Simulation summary

| Compound | Space group | System | Method | Remark | Highest Γ-point phonon frequency [cm-1] | observed |
|---|---|---|---|---|---|---|
| SiGe | P-6m2 | -1% biaxial strain in the (10-10) plane | GFN1-xTB (tight binding) | without LO-TO splitting | 394 | Si0.5Ge0.5 (diamond-type random alloy, Fd-3m): highest zone-centre phonon = 490 cm⁻¹ (film, 300 K, Raman scattering) |
| MgCoTe2 | P-4m2 | - | MACE-MPA-0 (machine-learned potential) | not the ground state; without LO-TO splitting | 225 | - |
| Si<sub>3</sub>C | R3m, No. 160 | - | r2SCAN | without LO-TO splitting | 727 | - |
| Li<sub>2</sub>InSn | Fm-3m, No. 225 | at 2 GPa | PBEsol | without LO-TO splitting | 312 | - |
| NaZnAs | P4/nmm, No. 129 | ε<sub>biax</sub> = +2.25% in the (001) plane | SevenNet-l3i5 (machine-learned potential) | without LO-TO splitting | 176 | - |
| MgPbSe<sub>2</sub> | R3m, No. 160 | - | MACE-MPA-0 (machine-learned potential) | without LO-TO splitting | 245 | - |
| rock-salt CdS | Fm-3m | - | PBE | without LO-TO splitting | 120 | CdS (F-43m): highest zone-centre phonon = 246 cm⁻¹ (film, 4.1 nm, 100 K, in situ resonant Raman) |
| YSc<sub>2</sub>InN<sub>4</sub> | I4/mmm, No. 139 | uniaxial strain ε = -1.5% along [110] | PBE | without LO-TO splitting | 511 | - |
| MnCoAlSi | F-43m | - | vdW-DF-C09 | without LO-TO splitting | 381 | - |
| sinoite (disilicon dinitride oxide) | - | ε<sub>biax</sub> = -3% in the (001) plane | PBEsol | without LO-TO splitting | 1077 | - |
| Ti<sub>2</sub>N<sub>2</sub>O | I4/mmm, No. 139 | - | SevenNet-l3i5 (machine-learned potential) | without LO-TO splitting | 693 | - |
| In2GaSb3 | P3m1 | - | PBE | without LO-TO splitting | 188 | - |